First-principles data

compound & space group & system & functional & remark & calculated band gap [eV] & experimental value \\
\hline
PdPt$_3$Ag & C2/c & - & HSE06 & - & 0.00 & - \\
Ca$_4$HfGe$_3$O$_{12}$ & P$\bar{1}$ & - & evGW0@r2SCAN & - & 5.67 & - \\
LiTiTe2 & P-3m1 & on the lattice of LiScTe2 & PBEsol+DMFT & - & 0.00 & - \\
RbBrCl$_2$ & R$\bar{3}$m & - & PBEsol & - & 2.29 & - \\
zincblende cadmium sulphide & F$\bar{4}$3m & - & GW (G0W0@r2SCAN) & - & 2.23 & band gap = 2.42 eV (sphalerite, 298 K) \\
Ag$_2$CdZrS$_4$ & I$\bar{4}$2m & biaxially strained by -1.5% in the (100) plane, cell otherwise fixed & DD-r2SCANH & - & 2.68 & - \\
Zr$_2$VTiSi$_4$ & Pm & - & HSE06 & - & 0.00 & - \\
Pb3CdS4 & C2/m & - & AM05 & - & 0.85 & - \\
thallous iodate & R3m & - & WC & - & 2.72 & - \\
Au2InAg2Sb & P-4m2 & - & HISS & - & 0.00 & - \\
ZrTa$_3$Ga$_2$ & Fmm2 & - & HSE06 & - & 0.00 & - \\
zincblende Si$_{0.5}$Ge$_{0.5}$ & - & ε_[110] = -0.5%, uniaxial & HSEsol & - & 0.99 & Si0.5Ge0.5 (alloy, amorphous): optical gap = 1.43 eV (film, hydrogenated a-Si,Ge:H, about 50 at.% Ge, magnetron sputtered, Tauc plot) \\
Ca$_3$Nb$_2$O$_8$ & R$\bar{3}$m & - & evGW0@r2SCAN & - & 6.04 & - \\
ZrCoZn & Cmcm & +1.6% uniaxial strain along [001], other dimensions held & HSE06 & - & 0.00 & - \\
Ge$_2$SSe$_2$Te & P3m1 & - & BEEF-vdW & - & 0.00 & - \\
Mo$_6$Sn$_2$O & P$\bar{3}$m1 & - & v2-sregTM & - & 0.00 & - \\
wurtzite indium(III) phosphide & P6$_3$mc & -4.5% isotropic strain within the (10$\bar{1}$0) plane & optB88-vdW & - & 0.48 & InP (P63mc): band gap = 1.42 eV (nanostructure, 300 K, photoluminescence) \\
CsPb$_2$F$_5$ & I4/mmm & ε_[100] = -1.6%, uniaxial & v2-sregTM & - & 3.74 & - \\
YGe$_3$ & Cmcm & ε_[010] = -1%, uniaxial & HSE06 & - & 0.00 & - \\
Mg$_5$CdO$_6$ & P2/m & at the lattice parameters of Mg$_5$ZnO$_6$ & M06 & - & 5.87 & - \\
Ti$_3$Ir$_2$CoAl$_3$ & P$\bar{6}$2m & - & mBEEF & - & 0.00 & - \\
SrCd$_2$C$_3$N$_6$ & C2/m & - & HSE06 & - & 3.76 & - \\
Cu$_2$SiS$_3$ & Cmc2$_1$ & -3% isotropic strain within the (001) plane & PBEsol & - & 0.99 & unstrained Cu2SiS3 (Cc): band gap = 2.56 eV (powder) \\
NaGeSb & P6$_3$mc & biaxially strained by +2% in the (0001) plane, cell otherwise fixed & r2SCAN+SOC & doubtful: the gap is so narrow that the bands may be crossed or inverted & 0.04 & - \\